DFT results

According to r2SCAN, Ga4Sn in C2/m, monoclinic has a volume per atom of 21.2 Å3/atom.
According to PBEsol, In2Al5As4P3 in R3m (+1% biaxial strain in the (0001) plane, other dimensions held) has an elastic strain energy of 2.491 meV/atom and a mean biaxial stress (tension positive) of 1.686 GPa.
According to evGW@r²SCAN, InSbSe3 in Cmc2_1, orthorhombic (+3% axial strain along [100] at fixed cross-section) has a calculated E_g (direct) of 1.369 eV. As measured, unstrained InSbSe3 (Pnma) has a band gap of 0.92 eV (optical measurement).
According to PET-OMat-S (machine-learned potential), Cu2HgPbSe4 in I-42m has a lowest optical phonon frequency at Γ (imaginary shown as negative) of 40.38 cm⁻¹.
According to N12-SX, Ag2Cl6PbSn in R3, rhombohedral has a volume per atom of 29.7 Å3/atom.
At the SevenNet-l3i5 (machine-learned potential) level, La2O3 (lanthanum(III) oxide) in Pbcn, orthorhombic shows a volume per atom of 17.4 Å3/atom. Measurements on La2O3 (Ia-3) find a volume of 18.62 Å³/atom (diffraction).
At the TM level, TiSe (titanium(II) selenide) in P6_3/mmc, hexagonal shows an average DOS within approximately ±0.4 eV of the Fermi level of 0.582 states/eV per atom.
At the r2SCAN level, MgScInZn in Pmmm shows a heat of formation of -0.34 eV/atom.
At the HSE06+D3(BJ) level, 1T-niobium(IV) telluride shows an average DOS within approximately ±0.4 eV of the Fermi level of 0.479 states/eV per atom and a maximum zone-centre vibrational frequency of the computational cell of 282.5 cm⁻¹.
At the PBEsol level, layered perovskite F4MgRb2 shows a heat of formation of -3.12 eV/atom.
According to HSE06, Li2O in P42/mnm (-3.6% biaxial strain in the (110) plane, other dimensions held) has a calculated E_g (direct) of 5.069 eV.
At the r²SCAN+rVV10 level, BaGeMn in P4/nmm, tetragonal (-3% isotropic strain within the (100) plane) (remark: doubtful: this method may have relaxed the cell to another structure than the given one) shows a volume per atom of 29.5 Å3/atom. Experiment gives unstrained BaGeMn (P4/nmm) a volume of 26.93 Å³/atom (diffraction).